Compound; Symmetry; Case; Functional; Result; experimental value
Mo2FeB2 (molybdenum iron boride); P4/mbm, #127; -; DFT (LDA); cell volume per atom 10.0 A^3/atom; volume 10.60 Å³/atom (diffraction)
Sr3Sc2O5Te; P4/mmm; -; DFT-r2SCAN; formation enthalpy -3.22 eV/atom; -
Ni9Mg2Sr; P4/mbm, #127; -; DFT-r2SCAN; net magnetic moment μ 0.38 μB/atom; -
Al3FeMnSi; Amm2, #38; -; DFT-r2SCAN; "density 5.00 g cm⁻³; signed distance to the hull of all other phases (positive above) 45 meV per atom; cohesive energy per atom 4.13 eV/atom"; -
Sn3Hg5La2; Cmmm, #65; -; DFT-r2SCAN; formation enthalpy -0.44 eV/atom; -
Al4Sc6B9; P-3m1, #164; -; DFT-r2SCAN; cell volume per atom 12.5 A^3/atom; -
CoLi6As8O24; C2, #5; -; r²SCAN+U; formation enthalpy -1.68 eV/atom; -
SrNa2TeI2; I4/mmm, #139; (001) facet, against: InP; HSE06, as a correction to r²SCAN+rVV10; "HSE06 depth of the valence band maximum below the vacuum level 5.19 eV; depth of the HSE06 conduction band minimum below the vacuum level 1.99 eV"; -